Calculated properties

We ran DFT-PBEsol on the (110) surface of Au3CuIn2 (space group P4mm) (5.0 Å film) and found that its electron work function is 4.63 eV.

We ran r2SCAN+SOC on a sheet of ordered Ta0.5Nb0.5WS4 (remark: doubtful) and found that its electron work function is 6.07 eV.

When a (100) film of LiNiP (about 8 Å thick (on the ordered crystal's own axes), with Cd for the outermost Li) is calculated with DFT-PBE, the electron work function is 4.53 eV.

When the (11-20) ordered Ta0.5Nb0.5N surface (space group P-6m2, hexagonal) (4.4 Å film) is calculated with DFT-PBEsol, the electron work function is 4.16 eV.

We ran DFT-PBE on P substituting for Se in a sheet of FeSe (25% P) (remark: doubtful) and found that its electron work function is 4.49 eV.

We ran DFT-PBEsol on the (111) fcc Cu surface (12.3 Å film) and found that its electron work function is 5.02 eV. Experiment gives it a work function of 4.85 eV ((111) face).

We ran DFT-PBEsol on the (110) surface of CuSn4 (space group Ccce) (8.5 Å film) and found that its electron work function is 4.01 eV.

When rhenium on the molybdenum site (Re_Mo) in a sheet of MoS2 (1 in 12) is calculated with DFT-PBE, the electron work function is 4.19 eV.

When bismuth on the molybdenum site (Bi_Mo) (next to 4 S and 2 Se) in a sheet of MoSSe (25% Bi) is calculated with rev-vdW-DF2, the electron work function is 5.58 eV.

When the (100) surface of CaPd2Ge2 (space group I4/mmm) (8.5 Å film) is calculated with DFT (r2SCAN), the electron work function is 4.09 eV.

When the (110) pyrite-type RuO2 surface (6.8 Å film) is calculated with DFT-PBE, the electron work function is 4.85 eV. In the lab, RuO2 (P42/mnm) shows a work function of 4.95 eV (uniformly oxidised above 600 C).

When the (11-20) surface of TiNbC (space group P3m1) (6.2 Å film) is calculated with DFT-PBE, the electron work function is 3.30 eV.

We ran DFT (LDA) on the (110) bcc Au surface (4.6 Å film) and found that its electron work function is 5.81 eV. Measurements on Au (fcc, Fm-3m) find a work function of 5.37 eV ((110) face).

We ran WC on the (110) ordered Sc0.5In0.5N surface (space group P4/mmm, tetragonal) (6.8 Å film) and found that its electron work function is 3.86 eV.

We ran DFT-PBE on the (11-20) TiCrC2 surface (space group R-3m, rhombohedral) (5.9 Å film) (remark: doubtful) and found that its electron work function is 4.20 eV.

We ran optB86b-vdW on the (10-10) surface of ZrN (space group P63/mmc) (5.5 Å film) and found that its electron work function is 3.70 eV. When ZrN (Fm-3m) is measured, the work function is 3.9 eV.